compound; symmetry; functional; result; experiment
Li5Cu2Fe5O12; Imm2; r2SCAN+U+rVV10; magnetic moment 0.00 μB/atom; -
BaZnOTe; P63mc; r2SCAN meta-GGA; volume 25.9 Å³/atom; -
C54 TiGe2; Fddd; r2SCAN meta-GGA; volume 15.8 Å³/atom; volume 15.97 Å³/atom (diffraction)
HfTi2N; Cmmm; r2SCAN meta-GGA; magnetic moment 0.00 μB/atom; -